We ran DFT (PBEsol) on PdRhMg4 (P4/mmm) and found that its second-order elastic constant C33 is 63.47 GPa, its second-order elastic constant C44 is 61.98 GPa, its Poisson's ratio (Hill) is 0.262, its longitudinal wave speed cL in a polycrystal is 4.871 km s⁻¹, its S-wave velocity of the polycrystalline material is 2.767 km s⁻¹ and its Debye characteristic temperature from elastic data is 354.7 K. We ran DFT (PBEsol) on cubic perovskite TaKO3 (+1.2% uniaxial strain parallel to [001]) (remark: doubtful: two programs disagree under PBEsol) and found that its lowest zone-center optical phonon frequency (negative if imaginary) is -132.8 1/cm. We ran r2SCAN meta-GGA on AlNi2AgO4 (I-42m) and found that its atomic volume is 11.6 Å^3/atom. We ran HSE06 hybrid DFT on TaSc2LiO6 (P2_1/c) and found that its calculated minimum direct band gap is 5.675 eV. We ran PET-OMat-S (machine-learned potential) on Sn4AsIBr4 (Cm) and found that its E_f is -0.64 eV/atom. We ran PBE0+SOC on CsCuSe (Cmcm) (-2.4% uniaxial strain along [100]) and found that its atomic volume is 37.2 Å^3/atom. We ran r2SCAN meta-GGA on Ca4MgTe5 (R-3m) and found that its lattice constant a is 4.447 Å, its c lattice constant is 54.63 Å, its density is 4.380 g/cm3 and its mean nearest-neighbour distance is 3.132 Å. We ran r2SCAN meta-GGA on Ru4RhPt (P-6m2) and found that its atomic volume is 13.9 Å^3/atom. When AgTlTe (P-6m2) is calculated with M06-SX, the calculated energy band gap is 0.00 eV. We ran optB88-vdW on Pt3Se4S2 (C2/m) and found that its atomic volume is 21.4 Å^3/atom. When RbC2N2Br (C2/m) (biaxial ε∥ = -0.75%, (001) plane) is calculated with HSE06 hybrid DFT, the calculated minimum direct band gap is 6.740 eV. We ran rev-vdW-DF2 on SnIn2TeO8 (Cmmm) and found that its E_f is -1.57 eV/atom. We ran HSEsol on AlNiGe (F-43m) (+1.6% uniaxial strain parallel to [110]) and found that its density of states within about 0.2 eV of the Fermi energy is 0.266 states/eV per atom, its average Fermi velocity is 11.20 10⁵ m/s, its E_strained − E_unstrained is 1.403 meV atom⁻¹ and its uniaxial stress (tension positive) is 2.568 GPa. We ran r2SCAN meta-GGA on Ni5Fe (P-62m) and found that its lowest zone-center optical phonon frequency (negative if imaginary) is 151.1 1/cm. When HfZnN2 (I4_1/amd) is calculated with r2SCAN meta-GGA, the density is 10.00 g/cm3, the mean nearest-neighbour distance is 2.179 Å, the lattice constant a is 4.342 Å, the c lattice constant is 9.576 Å and the shortest interatomic distance involving Zn is 2.179 Å. When SnNi2 (P4/nmm) is calculated with DFT (PBEsol), the density of states within about 0.2 eV of the Fermi energy is 0.541 states/eV per atom, the polycrystalline shear modulus in the Voigt-Reuss-Hill approximation is 51.85 GPa, the modulus of elasticity (Hill average) is 139.9 GPa, the second-order elastic constant C11 is 193.8 GPa, the second-order elastic constant C12 is 133.3 GPa and the second-order elastic constant C13 is 120.9 GPa. When CdCuAgSc (F-43m) is calculated with vdW-DF-cx, the density of states within about 0.2 eV of the Fermi energy is 0.635 states/eV per atom and the average Fermi velocity is 5.041 10⁵ m/s. We ran r2SCAN+SOC on ZnSi (Pnma) and found that its density of states within about 0.4 eV of the Fermi energy is 0.225 states/eV per atom. We ran r2SCAN meta-GGA on In4As3Bi (P-43m) and found that its density is 6.011 g/cm3, its mean nearest-neighbour distance is 2.698 Å, its lattice constant a is 6.272 Å and its ⟨d⟩ from the In site to its 4 NNs is 2.718 Å. When Sc4Al3GaO12 (P-1) is calculated with DFT (PBEsol), the atomic volume is 9.4 Å^3/atom. When NaCl-type ScS is calculated with AM05, the density of states within about 0.2 eV of the Fermi energy is 0.504 states/eV per atom and the average Fermi velocity is 7.582 10⁵ m/s. When VNbCN (P-6m2) is calculated with PET-OMat-S (machine-learned potential), the bulk modulus K is 275 GPa. When Ta2FeCoNi4 (Cmmm) is calculated with vdW-DF-cx, the density of states within about 0.2 eV of the Fermi energy is 0.921 states/eV per atom, the spin polarization P close to the Fermi level is -57.28 % and the largest single-site spin moment (m_max) is 1.591 μ_B. We ran r2SCAN+D3(BJ) on Cu2CaSiS4 (I-42m) and found that its static εr is 10.1. When VTl3S4 (I-43m) is calculated with PET-OMat-S (machine-learned potential), the atomic volume is 28.4 Å^3/atom. As measured, it has a volume of 26.41 Å³/atom (diffraction). We ran HSE06 hybrid DFT on PtTa (Cmcm) (biaxial ε∥ = +1.5%, (010) plane) and found that its atomic volume is 16.9 Å^3/atom. We ran SCAN+rVV10 on Mo6As5P (P-62m) and found that its density of states within about 0.4 eV of the Fermi energy is 0.404 states/eV per atom and its mixing energy relative to MoP and MoAs in the P-6m2 structure is 5.791 meV atom⁻¹. We ran optB88-vdW on Pt3S4Se2 (C2/m) (remark: doubtful: it includes the strain energy of another functional's geometry) and found that its E_f is -0.44 eV/atom. When SiC (P-6m2) (-1% uniaxial strain parallel to [11-20]) is calculated with vdW-DF3-opt1, the atomic volume is 13.6 Å^3/atom. In the lab, unstrained SiC (R3m) shows a volume of 10.33 Å³/atom (diffraction). We ran SOGGA11 on ZnPtRhHf (I-4m2) and found that its resistivity–mean free path product in the basal plane is 43.27 10⁻¹⁶ Ω m² and its ρλ along the c-axis is 6.159 10⁻¹⁶ Ω m². When CuIn3Cl4 (I-42m) is calculated with DFT (PBEsol) (remark: without LO-TO splitting), the top zone-centre optical mode is 235 1/cm. When PtScMg (Cmcm) (-4.5% biaxial strain in (001), no Poisson relaxation) is calculated with DFT (PBEsol), the lowest zone-center optical phonon frequency (negative if imaginary) is 62.40 1/cm.